Simulation summary

At the r2SCAN level, elpasolite (K₂NaAlF₆) ((111) biaxial strain, ε = -2%) (remark: without LO-TO splitting) shows a highest Γ-point phonon frequency of 608 cm^-1. In the lab, unstrained K2NaAlF6 (Fm-3m) shows a highest zone-centre phonon of 590 cm⁻¹ (infrared band).
According to LAK, orthorhombic BaNiF₄ (barium nickel fluoride) [No. 36] (uniaxially strained by -0.75% along [100]) (remark: doubtful) has a mh* (harmonic average over directions) of 7.508 m0.
According to PBEsol, SnSiC2 [P-4m2] (on the lattice of GeSiC2) has a mean nearest-neighbor separation of 1.884 Å and an avg. NN distance at the Sn site (4 neighbors) of 2.044 Å.
At the r2SCAN level, rutile TiO₂ [No. 136] ((001) biaxial strain, ε = +0.5%) shows a V/N of 10 Å³/atom. Measurements on unstrained TiO2 (P42/mnm) find a volume of 10.39 Å³/atom (diffraction).